DFT results

| formula | space group | case | functional | result | measured |
|---|---|---|---|---|---|
| Ni9Ga | P4/m | no spin | PBE | formation energy from the elements -0.08 eV/atom | - |
| TlAgAsTe2 | P21/c, #14 | - | r2SCAN+rVV10 | B0 27 GPa | - |
| phosphorus pentasulfide | P-1, #2 | - | r2SCAN+D4 | magnetic moment 0.00 μB/atom | - |
| ordered Sr0.5Ca0.5O | Pmmn, #59 | - | r2SCAN+rVV10 | volumetric mass density 4.33 g/cm3; E_compound − E_competing phases 28 meV atom⁻¹; E_coh 5.60 eV/atom | - |
| Sr2NbMoO6 | P21/c, #14 | - | r2SCAN | volumetric mass density 5.89 g/cm3; E_coh 6.19 eV/atom | - |
| A15 Mo3Ge | - | - | r2SCAN | formation energy from the elements -0.15 eV/atom | formation enthalpy = -21 kJ/mol |
| ordered Au3Se0.5S1.5 | P1, #1 | - | r2SCAN+D4 | magnetic moment 0.00 μB/atom | - |
| cubic Laves phase YIr2 | - | - | PBE | volumetric mass density 14.44 g/cm3; E_compound − E_competing phases -153 meV atom⁻¹; E_coh 7.09 eV/atom; N(EF) 0.56 per eV per atom | - |
| ordered Mg0.5Zn0.5Te0.25Se0.75 | Fmm2, #42 | - | HSEsol | formation energy from the elements -1.02 eV/atom | - |
| LiTl3F6 | R-3m | - | r2SCAN | volumetric mass density 7.62 g/cm3; E_compound − E_competing phases 25 meV atom⁻¹; E_coh 3.53 eV/atom | - |
| aluminum tungstate | R32, #155 | - | r2SCAN | formation energy from the elements -2.55 eV/atom | - |
| VCoB8 | Fdd2, #43 | - | r2SCAN | volumetric mass density 4.37 g/cm3; E_compound − E_competing phases 113 meV atom⁻¹; E_coh 6.08 eV/atom; N(EF) 0.13 per eV per atom | - |
| MnBe3 | P4/mmm | - | PBEsol+DMFT at 600 K with a fixed double counting | magnetic-ion contribution to the states at the poorer edge of the DMFT gap (0 if there is no gap or a wide band sets it) 0.0 % | - |
| KCaZr2F11 | P-1, #2 | - | r2SCAN | volumetric mass density 3.15 g/cm3; E_coh 5.58 eV/atom | - |
| Mn4SbTe3 | P63/mmc, #194 | - | r2SCAN | magnetic moment 0.00 μB/atom | - |
| Fe3Mo2Cl12 | P1, #1 | - | r2SCAN+U+rVV10 | volume per atom 22.1 A^3/atom | - |
| ferric oxide | C2, #5 | - | HSE06 | Eg (HSE06) 2.75 eV | Fe2O3 (hematite, R-3c): band gap = 2.2 eV (direct) |
| Na2FeO(PO4) | Pbcn | - | r2SCAN | magnetic moment 0.00 μB/atom | - |
| ReMn6Ge | Fm-3m, #225 | - | r2SCAN | volume per atom 13.8 A^3/atom | - |
| CuS | C2/m | - | PBE | volume per atom 16.2 A^3/atom | CuS (P63/mmc): volume = 17.04 Å³/atom (diffraction) |
| Mg3WN4 | P2/c, #13 | - | r2SCAN | formation energy from the elements -0.99 eV/atom | - |
| K3TaSe6 | C2 | no spin | r2SCAN | volume per atom 32.7 A^3/atom | - |
| YPS | Pnma, #62 | - | r2SCAN+rVV10 | volume per atom 19.8 A^3/atom | - |
| SrAs2O6 | P-31m, #162 | - | HSE06 | magnetic moment 0.00 μB/atom | - |